Simulation summary

| formula | space group | system | measured | functional | remark | result |
|---|---|---|---|---|---|---|
| CoFeN2 | P-4m2 | +2.4% biaxial strain in the (001) plane, other dimensions held | - | PET-OMat-S (machine-learned potential) | - | lowest zone-centre optic mode frequency (negative when imaginary) 142.5 cm-1 |
| RuZr3Ni2Si3 | P3m1 | - | - | SevenNet-0 (machine-learned potential) | - | formation energy -0.51 eV atom⁻¹ |
| BiSbTe3 | - | 2D form, +1% biaxial strain in its plane | - | GGA-PBE | - | reciprocal of the direction-averaged inverse hole effective mass 0.497 mₑ |
| PdNi3Si4 | Pm | - | - | GGA-PBEsol | - | mean density of states in a window of roughly ±0.2 eV centred on EF 0.311 states/eV per atom |
| Co5Ag6Al | P3m1 | - | - | GGA-PBE | - | ρ 9.004 g cm⁻³; average nearest-neighbor distance ⟨dNN⟩ 2.639 angstrom; cell parameter a 2.763 angstrom; lattice constant c 27.03 angstrom; average Al-site bond length (12 nearest neighbors) 2.807 angstrom |
| LiAuCl2 | R-3m | at 9 GPa | - | GGA-PBEsol | - | volume 15.9 Å³/atom |
| ZnTe | F-43m | - | volume 28.08 Å³/atom (diffraction) | MACE-MPA-0+D3(BJ) (machine-learned potential) | - | volume 28.6 Å³/atom |
| FeMn2SnO6 | R3 | - | - | r²SCAN+rVV10 | not the ground state | total magnetic moment per atom 1.29 μ_B/atom |
| InScAl2N4 | R-3m | - | - | PET-OMat-S (machine-learned potential) | - | G_Hill 135.3 GPa; Young's modulus E in the Hill approximation 332.1 GPa; c11 417.7 GPa; c12 125.0 GPa; c13 73.76 GPa; c33 446.4 GPa |
| LaPd2Ge2 | I4/mmm | -4.5% uniaxial strain along [001] | - | r²SCAN | - | volume 19.3 Å³/atom |
| AgCuCoSn | F-43m | - | - | MACE-MPA-0 (machine-learned potential) | - | lowest zone-centre optic mode frequency (negative when imaginary) 110.6 cm-1 |
| Sn2SiGeO8 | Immm | +3% biaxial strain in the (001) plane | - | GGA-PBE | - | reciprocal of the direction-averaged inverse hole effective mass 1.442 mₑ; strain-induced change in total energy 32.45 meV/atom; avg. in-plane stress (+ = tension) 15.48 GPa |
| Li2PdI6 | I4/mmm | at 0.5 GPa | - | LDA | - | volume 31.3 Å³/atom |
| AgAlOSe | Pmm2 | at 2 GPa | - | r²SCAN+D3(BJ) | doubtful | mean density of states in a window of roughly ±0.2 eV centred on EF 0.299 states/eV per atom |
| WMoO6 | P4/n | +1% biaxial strain in the (001) plane | - | GGA-PBE | - | volume 14.4 Å³/atom |
| VPt2Si3 | Pmc21 | +2% biaxial strain in the (001) plane | - | r²SCAN | - | cell parameter a 3.544 angstrom; lattice parameter b 9.278 angstrom; lattice constant c 5.362 angstrom; ρ 9.896 g cm⁻³; average nearest-neighbor distance ⟨dNN⟩ 2.444 angstrom; minimum first-shell distance around Si 2.387 angstrom |
| HfTiSi2 | P21/m | +1.6% biaxial strain in the (001) plane, other dimensions held | - | GGA-PBEsol | - | theoretical bandgap energy 0.00 eV |
| rhombohedral elemental antimony | - | -1.5% biaxial strain in the (0001) plane, other dimensions held | - | GGA-PBE | - | lowest zone-centre optic mode frequency (negative when imaginary) 116.0 cm-1 |
| InGaAl2N4 | Cm | -2% biaxial strain in the (001) plane | - | HSE06@PBE | - | theoretical bandgap energy 2.97 eV |
| Ga5AlAs6 | Cm | -0.8% uniaxial strain along [001] | - | GGA-PBEsol | - | theoretical bandgap energy 0.53 eV |
| Cs4HfTiCl12 | R-3m | - | - | r²SCAN | - | theoretical direct band gap 2.837 eV |
| CoAu2Ag | C2/m | +0.8% uniaxial strain along [100] | - | EAM (force field) | - | volume 15.5 Å³/atom |
| IrRh2Sn | I4/mmm | +3.6% uniaxial strain along [001] | - | MACE-MPA-0 (machine-learned potential) | - | volume 15.5 Å³/atom |
| PbBi2SnO6 | R3 | -1% biaxial strain in the (10-10) plane | - | LDA | - | theoretical direct band gap 2.215 eV |
| indium(II) sulfide | - | 2D form | - | GGA-PBEsol | - | ionization potential 6.42 eV |
| FeGa2Te4 | P-42m | - | - | GGA-PBE | - | formation energy -0.19 eV atom⁻¹ |
| CaCr7O12 | Im-3 | - | - | r²SCAN | - | maximum local spin moment 3.030 μB |
| hafnium(IV) selenide | - | 2D form | - | r²SCAN+rVV10 | - | theoretical bandgap energy 0.83 eV |
| Ga-jadeite (NaGaSi2O6) | - | +0.75% uniaxial strain along [010] | unstrained NaGaSi2O6 (C2/c): volume 10.44 Å³/atom (diffraction) | GGA-PBE | - | volume 11.0 Å³/atom |
| C49 HfSi2 | Cmcm | - | - | GGA-PBE | - | mean density of states in a window of roughly ±0.2 eV centred on EF 0.246 states/eV per atom |
| 2H-elemental silicon | - | - | Si (Fd-3m): shear modulus 65 GPa (single crystal, approximate), Poisson's ratio 0.22 (polycrystal, polysilicon); Si (cubic, Fd-3m): Knoop hardness 1150 kgf/mm² (298 K); Si (phase not stated): Young's modulus 165 GPa (melt-infiltrated phase in SiC/SiC composite matrix, nanoindentation) | GGA-PBEsol | - | G_Hill 60.71 GPa; Young's modulus E in the Hill approximation 149.8 GPa; energy relative to the diamond cubic phase 9.20 meV/atom; polycrystalline Poisson's ratio ν (Hill average) 0.234; Vickers hardness (empirical model) 9.167 GPa |
| CsPbCl2I | Pmmm | - | - | PET-MAD-S 1.6 (machine-learned potential) | - | lowest zone-centre optic mode frequency (negative when imaginary) 11.03 cm-1 |